DFT results

When rhombohedral CsGeBr₃ [#160] is calculated with PET-MAD-S 1.6 (machine-learned potential), the volume is 37 Å³/atom.
When orthorhombic HfVRe [#74] (uniaxially strained by +2% along [100]) is calculated with PET-MAD-S 1.6 (machine-learned potential), the volume is 17 Å³/atom.
When cubic ScN [#225] (at the lattice parameters of NbN) is calculated with PBEsol, the density of states within about 0.2 eV of the Fermi level is 0.036 states/eV per atom.
We ran PET-OMAD-S+D3(BJ) (machine-learned potential) on Hg2ZnTe3 [Imm2] (remark: without LO-TO splitting) and found that its top optical phonon is 190 cm-1.
When wurtzite BP [P63mc] is calculated with MS2, the bulk modulus is 176 GPa. In the lab, BP (zinc blende, F-43m) shows a bulk modulus of 174 GPa (powder, 300 K, XRD in diamond anvil cell).
When monoclinic ordered Hf₀.₂₅Ti₀.₇₅Si [#6] (ε_biax = -1.5% in the (001) plane) is calculated with r2SCAN, the calculated band gap is 0.0 eV.
We ran revPBE on tetragonal Fe₂AuGa [#123] (at the lattice parameters of Re₂AuGa) and found that its density of states within about 0.2 eV of the Fermi level is 1.064 states/eV per atom, its mean Fermi velocity is 2.563 10⁵ m/s, its spin polarisation near the Fermi level is -66.04 % and its largest spin moment on one atom is 2.663 μB.
We ran rev-vdW-DF2 on monoclinic Ge₅HfN₈ [#6] (remark: doubtful: it includes the strain energy of another functional's geometry) and found that its energy of formation is -0.3 eV/atom.
When InAlO3 [P63/mmc] (at 3 GPa) is calculated with HSE06@PBE, the calculated smallest direct gap is 4.459 eV.
We ran PET-OMat-S (machine-learned potential) on orthorhombic InAlPSb [#25] (uniaxially strained by +2.4% along [001]) and found that its volume is 28 Å³/atom.
When LiMgBO3 [C2/c] is calculated with r²SCAN+rVV10, the mean electron mass is 0.53 m_e.
When 6H-SiC is calculated with Tersoff (force field), the energy relative to the P3m1 structure is 0.00 meV/atom.